According to DFT (PBEsol), In$_3$GaSb$_4$ (Fmm2) has a volume of 33 Å³ per atom. According to DFT (PBEsol), Pd$_2$NiSb$_6$ (10$\bar{1}$0) (P$\bar{3}$1m) (17.2-Å-thick slab) has a density of states within about 0.2 eV of the Fermi level of 0.534 states/eV per atom. At the DFT (PBEsol) level, B on the N site (site 4 of 4) in Ta$_7$NbN$_4$ (P3m1) (on 1 of 16 sublattice sites) shows a substitution energy of 0.9 eV. According to DFT (PBEsol), Hg on the Ag site (site 2 of 2) in Sc$_3$PdAg$_3$O$_8$ (C2/m) (on 1 of 6 sublattice sites) (remark: doubtful) has a net spin moment of the cell of 0.489 μB and a largest spin moment on one atom of 0.126 μB. According to hybrid DFT (HSE06), Ti on the In site (site 8 of 8) in In$_8$PAs$_6$Sb (Cm) (on 1 of 16 sublattice sites) has a calculated widest gap near the Fermi level of 0.373 eV, a calculated gap between filled and empty levels of 0.373 eV, a net spin moment of the cell of 1 μB and a largest spin moment on one atom of 0.890 μB. Experimentally, WMoS2Se2 (alloy, P63/mmc) has an optical gap of 1.74 eV (nanostructure, UV-Vis absorbance). According to rVV10, a two-dimensional structure of WMoS$_2$Se$_2$ (C2/m) (3 layers thick) has a calculated smallest direct gap of 1.442 eV. According to DFT (PBEsol), Pd$_8$Zn$_3$ (C2/m) has a formation energy of -0.3 eV per atom. At the PET-OMat-S (machine-learned potential) level, Ru$_2$Ge (Pnma) shows an elastic Debye temperature of 389.1 K. In experiments on KAgCdS2 (alloy, P-3m1), the band gap is 1.92 eV (diffuse reflectance). According to DFT-LDA, KAgCdS2 (P2/c) (remark: doubtful: it relaxed to a cell whose proportions differ from the given one's by over 8%) has a calculated widest gap near the Fermi level of 1.883 eV and a calculated gap between filled and empty levels of 1.883 eV. According to optB88-vdW, V$_5$RhPt$_4$ (110) (P4/mmm) (3.8-Å-thick slab) (remark: doubtful: it includes the strain energy of another functional's geometry) has a surface energy of 2.6 J/m². At the WC level, the (110) surface of WMn2Si (Fm-3m) (6.1 Å film) shows a work function of 4.7 eV. According to DFT (PBEsol), Rh$_8$Al (110) (I4/mmm) (11.3-Å-thick slab) has a density of states within about 0.2 eV of the Fermi level of 1.458 states/eV per atom. According to DFT-LDA, CaNi$_4$Ga$_8$ (C2/m) has a density of states within about 0.4 eV of the Fermi level of 0.376 states/eV per atom. At the r²SCAN+D3(BJ) level, a two-dimensional structure of TiPtSe$_4$ (C2/m) (3 layers thick) shows a calculated smallest direct gap of 0.804 eV. According to DFT (r2SCAN), Rb$_2$CaZn$_2$SeS$_3$ (Cm) (remark: doubtful) has a hole mass (harmonic mean over directions) of 0.769 m_e. According to DFT (r2SCAN), Ti$_2$FeIn (110) (P4/mmm) (6.1-Å-thick slab) has a work function of 4.4 eV. At the vdW-DF2 level, a neutral Si vacancy (next to 3 Pt) in Mg$_4$IrPtSi$_2$ (P$\bar{6}$m2) (calculated in a cell of 32 atoms) shows a density of states within about 0.4 eV of the Fermi level of 0.274 states/eV per atom. According to DFT (PBEsol), HfTiMo$_2$N$_4$ (010) (C2/m) (4.3-Å-thick slab) has a density of states within about 0.2 eV of the Fermi level of 0.679 states/eV per atom. At the DFT (r2SCAN) level, a neutral H interstitial defect in Sc$_4$CdZnO$_8$ (F$\bar{4}$3m) (calculated in a cell of 28 atoms) shows a largest shift of a host atom of 0.927 Å. According to hybrid DFT (HSE06), N on the O site (2-fold site) in NiV$_2$O$_6$ (Amm2) (x_N = 16.7%) has a calculated gap between filled and empty levels of 1.409 eV, a net spin moment of the cell of 3 μB and a largest spin moment on one atom of 1.766 μB. According to BEEF-vdW, a two-dimensional structure of W$_2$S$_3$Te (C2/m) (3 layers thick) has a hole mass (harmonic mean over directions) of 0.744 m_e. According to hybrid DFT (HSE06), the (100) surface of Au2PdSn (I-4m2) (6.1 Å film) has a work function of 4.7 eV. At the DFT (r2SCAN) level, Mn$_3$Al$_5$ (P4/mmm) shows a density of states within about 0.4 eV of the Fermi level of 0.528 states/eV per atom, a spin polarisation near the Fermi level of -28.28 % and a largest spin moment on one atom of 2.677 μB. According to DFT (r2SCAN), NaGeSb (10$\bar{1}$0) (P6$_3$mc) (7.0-Å-thick slab) (remark: doubtful: it includes the strain energy of another functional's geometry) has a surface energy of 0.6 J/m².